Computed values

Measurements on unstrained SiP (Cmc21) find a band gap of 1.71 eV. LC-ωPBE predicts that SiP (C2/m) (+3% uniaxial strain along [010], other dimensions held) has a calculated electronic band gap of 5.75 eV.
BEEF-vdW predicts that SnPdLa (P-6m2, hexagonal) has a calculated electronic band gap of 0.00 eV.
r2SCAN+SOC predicts that Zr6C2B (P-31m, trigonal) has a calculated electronic band gap of 0.00 eV.
HSE06 hybrid DFT gives ZnPd3 (Pm-3m, cubic) ((001)-plane biaxial strain: +1.5%, cell clamped out of plane) a calculated electronic band gap of 0.00 eV.
HSE06 hybrid DFT predicts that AlScBa (P4/nmm, tetragonal) (in the BaScSn lattice) has a calculated electronic band gap of 0.00 eV.
HSE06 hybrid DFT gives ordered Mg0.2Hg0.6Zn0.2Te (R3m, rhombohedral) (under uniaxial strain of +1.2% in the [11-20] direction) a calculated electronic band gap of 0.50 eV.
RS-DDH predicts that TiNa2Cl6 (P-3m1, trigonal) has a calculated electronic band gap of 4.66 eV.
HSE06 hybrid DFT gives Al5GaP6 (P-4m2, tetragonal) a calculated electronic band gap of 2.28 eV.
HSE06 hybrid DFT gives NiCr4AgS8 (F-43m, cubic) (in the AgCr4NiSe8 lattice) (remark: doubtful) a calculated electronic band gap of 0.28 eV.
HSE06 hybrid DFT gives Al4BP5 (I-4m2, tetragonal) a calculated electronic band gap of 1.77 eV.
DFT (PBEsol) predicts that RuTi3CN3 (R3m, rhombohedral) has a calculated electronic band gap of 0.00 eV.
rev-vdW-DF2 gives HfAg3NaS4 (P-43m, cubic) a calculated electronic band gap of 1.26 eV.
HSE06 hybrid DFT predicts that IrMn3Hf2 (R-3m, rhombohedral) (under biaxial strain of -2% in the (11-20) plane) (remark: not the ground state) has a calculated electronic band gap of 0.00 eV.
TASK gives Ca2GeO4 (Fddd, orthorhombic) a calculated electronic band gap of 5.94 eV.
HSE06 hybrid DFT gives Al4PtRh3 (Pmmm, orthorhombic) (under 3 GPa) a calculated electronic band gap of 0.00 eV.
r2SCAN meta-GGA gives PtTl2F6 (Fm-3m, cubic) a calculated electronic band gap of 2.62 eV.
Experimentally, unstrained SiO2 (quartz, P3121) has a band gap of 9.3 eV (single crystal, 298 K, indirect). TPSS gives β-cristobalite SiO2 (I-42d, tetragonal) (shear strain of +4.5% between the [110] and [001] directions) a calculated electronic band gap of 5.94 eV.
HSE06 hybrid DFT gives Pb4Sr (I4/mmm, tetragonal) a calculated electronic band gap of 0.00 eV.
HISS gives triclinic CaGe2O5 (under biaxial strain of -2% in the (100) plane) a calculated electronic band gap of 6.30 eV.
DFT-LDA gives AgPd3 (Cmmm, orthorhombic) a calculated electronic band gap of 0.00 eV.
DD-PBE0 gives Ga2AlAs3 (P3m1) a calculated electronic band gap of 1.22 eV.
HSE06 hybrid DFT predicts that Sr2Fe2OSe2F2 (I4/mmm) (at 8 GPa) (remark: doubtful) has a calculated electronic band gap of 1.30 eV.
HSE12s predicts that Zn2Au8ScHf (P-1, triclinic) has a calculated electronic band gap of 0.00 eV.
M06-SX predicts that AgCNTe (Pnnm, orthorhombic) has a calculated electronic band gap of 3.01 eV.
DFT (PBEsol) predicts that full-Heusler AlFe2Ta (Fm-3m, cubic) has a calculated electronic band gap of 0.24 eV.
r2SCAN meta-GGA predicts that PbZrCaSrO6 (R3, rhombohedral) (under uniaxial strain of -1.6% in the [1-100] direction) has a calculated electronic band gap of 2.97 eV.
HSE06 hybrid DFT predicts that KFrI2 (R-3m, rhombohedral) (under biaxial strain of +3% in the (0001) plane) has a calculated electronic band gap of 4.48 eV.
evGW0@r2SCAN predicts that In3AlN4 (Pm) has a calculated electronic band gap of 1.07 eV.
CAM-B3LYP predicts that Zr2La2O5Te2 (I4/mmm, tetragonal) (under 6 GPa) has a calculated electronic band gap of 4.18 eV.
HSE06 hybrid DFT gives ordered ZnSn0.5Si0.5N2 (I-4, tetragonal) (under biaxial strain of -2% in the (001) plane) a calculated electronic band gap of 2.89 eV.
PBEsol0 predicts that Ag2GaScS4 (I-4) has a calculated electronic band gap of 3.58 eV.
r2SCAN meta-GGA predicts that YIn2Sc3N6 (P2/m, monoclinic) has a calculated electronic band gap of 1.16 eV.